Calculated properties

ZrSnO4 (Pmm2) was studied in HSE06, where its calculated band-gap energy equals 3.9 eV.

Within r2SCAN+D3(BJ), triclinic C<sub>18</sub>H<sub>12</sub>CuS<sub>12</sub> (P-1) is found to have a calculated band-gap energy of 0.0 eV.

monoclinic La<sub>2</sub>Pd<sub>4</sub>Pt<sub>2</sub>Al (C2/m) (+3.6% [001] uniaxial strain) was studied in WC, where its calculated band-gap energy equals 0.0 eV.

Within rev-vdW-DF2, 3R-GaSe (ε = +2.4% along [1-100], all other strain components zero) is found to have a calculated band-gap energy of 0.4 eV. Experimentally, unstrained GaSe (R3m) has a band gap of 2.0 eV.